DFT results

Task: estimate the HSEsol result for HgCr2S4 [Fd-3m].
Answer: calculated E_g (direct) 0.98 eV
In experiments on it, the optical gap is 1.4 eV (spinel, 298 K).

Q: What does r²SCAN0 give for IrGe [Pnma]?
A: The E_f is -0.50 eV atom⁻¹.
Experiment gives IrGe (Pnma) a formation enthalpy of -66.21 kJ/mol (direct synthesis calorimetry).